DFT results

Ga3Ti, slab model of the (100) surface, about 8 Å thick, with Al for the outermost Ga; PBE; density of states N(E) averaged over approximately EF ± 0.2 eV 0.734 states/eV per atom
NbTaYLaO8 (P2); SevenNet-l3i5 (machine-learned potential); bulk modulus B0 130 GPa
WVS2Te2 (P-6m2); LDA (VWN); density of states N(E) averaged over approximately EF ± 0.4 eV 0.466 states/eV per atom; DOS spin polarization near EF -18.85 %; largest local spin magnetic moment μ_spin 0.613 Bohr magnetons
BN (boron nitride) (P-6m2), silicon substituting for nitrogen (Si_N) (site 2 of 2), 1 in 18; r2SCAN+rVV10; net magnetic moment of the simulation cell (spin only) 1 Bohr magnetons; largest local spin magnetic moment μ_spin 0.273 Bohr magnetons
B1 yttrium nitride, (001) slab, 22.1 Å film; r²SCAN; surface energy σ 1.1 J m-2
GaIn2SbAs2 (P3m1), neutral vacant antimony site (Va_Sb) (next to 3 Ga and 1 In), 36-atom cell; r²SCAN; avg. 1NN radial relaxation around the defect (+ outward, − inward) -0.693 Å; largest displacement of a host atom 2.883 Å
ZnAl2 (Immm), Ga substituting for Al, 1 in 18; PBEsol; unit-cell parameter a 2.817 Å; b-axis length 3.955 Å; lattice parameter c 8.463 Å; mean dopant-site bond length (CN = 12) 2.822 Å; atomic volume change ΔΩ/Ω0 0.040 %
orthorhombic MgSiN2 (Pna21), (010) surface, 13.0 Å film; PBE+D3(BJ); calculated band gap 3.0 eV [observed: bulk MgSiN2 (Pna21): band gap 5.6 eV (X-ray emission and absorption)]
Mg6Te5Se (P31m); MACE-MPA-0 (machine-learned potential); polycrystalline transverse sound velocity 1.902 km s⁻¹; Debye characteristic temperature from elastic data 197.9 K
BiCuS2 (Pnma); PET-OMAD-S (machine-learned potential); average volume per atom 21 Å3/atom [observed: volume 21.81 Å³/atom (diffraction)]
Ge2SiN4 (I-42d), neutral germanium antisite on the silicon site (Ge_Si), 28-atom cell, from the pure elements; PET-OMat-S (machine-learned potential); formation energy 2.5 eV
Si4Ge3C (P-43m), indium substituting for silicon (In_Si), 1 in 16; PET-MAD-S 1.6 (machine-learned potential); substitution energy 0.5 eV
VTiGe2Si2 (F222); PBEsol; lowest zone-centre optic mode frequency (negative when imaginary) 126.8 cm-1
ordered In0.5Ga0.5P (P3m1), (11-20) slab, 8.0 Å film; r2SCAN+D3(BJ); electron affinity (EA) 3.7 eV
Al3GaSb2As2 (Amm2), neutral antimony self-interstitial (Sb_i), 32-atom cell; PBEsol (remark: doubtful); net magnetic moment of the simulation cell (spin only) 0.031 Bohr magnetons; largest local spin magnetic moment μ_spin 0.007 Bohr magnetons
NbZrHfTiO8 (Pmmm); revPBE; magnetic moment 0.0 μB per atom
3R-molybdenum disulfide, two-dimensional structure, 1 layer; PBE+rVV10L; electron affinity (EA) 4.2 eV [observed: MoS2 (P63/mmc): electron affinity 4 eV]
MoW5N6 (Pmm2); PBE; unit-cell parameter a 2.866 Å; b-axis length 8.723 Å; lattice parameter c 4.984 Å
Cs2PtH6 (Fm-3m), Fe substituting for Pt, 1 in 4; PET-OMat-S (machine-learned potential); substitution energy 3.0 eV
ordered Cd0.5Zn0.5Se (Cm), (010) slab, 4.1 Å film; PBE0@PBE; calculated band gap 4.0 eV [observed: bulk Cd0.5Zn0.5Se (alloy, F-43m): band gap 2.1 eV (experimental value quoted from Adachi's 2009 compilation)]
Sn4VS10 (C2/m); PET-OMat-S+D3(BJ) (machine-learned potential); average volume per atom 22 Å3/atom
Te8S (C2), (100) slab, 7.4 Å film; HSE06@PBE; calculated band gap 1.2 eV
L12 PtCu3, (111) slab, 8.5 Å film; WC; density of states N(E) averaged over approximately EF ± 0.2 eV 0.373 states/eV per atom
TiSiC2 (P3m1), (11-20) slab, 6.5 Å film; RPBE; electron affinity (EA) 3.2 eV
Sr2PH (P3m1), (11-20) slab, 4.4 Å film; PBE (remark: doubtful: it includes the strain energy of another functional's geometry); surface energy σ 0.5 J m-2
C2As2Te (P-3m1), sheet, 2 layers; PBEsol+D3(BJ); cleavage energy 1.0 J m-2
epsilon-Ag3Sn (Pmmn), (001) surface, 10.5 Å film; PBE; average distance from each atom to its closest neighbor 2.927 Å; slab thickness between the outermost nuclei 8.615 Å; shortest interatomic distance d_min 2.893 Å
cubic aluminum arsenide, (110) slab, 10.1 Å film; PW91; ionization energy 5.4 eV [observed: AlAs (F-43m): ionisation energy 6 eV]
ZnLi2Si3 (P3m1), (11-20) slab, 6.1 Å film; PBE; surface energy σ 0.8 J m-2
marcasite ruthenium diphosphide, cobalt substituting for ruthenium (Co_Ru), 1 in 8; r2SCAN+rVV10; substitution energy 0.8 eV
6H-ZnS (P63mc), neutral S vacancy (site 1 of 3), 36-atom cell; PBE; avg. 1NN radial relaxation around the defect (+ outward, − inward) -0.159 Å; largest displacement of a host atom 0.773 Å
AlGa6As6Sb (P1), neutral antimony antisite on the gallium site (Sb_Ga) (site 3 of 6), 28-atom cell, from the pure elements; r²SCAN (remark: doubtful: it includes the strain energy of another functional's geometry); formation energy 2.7 eV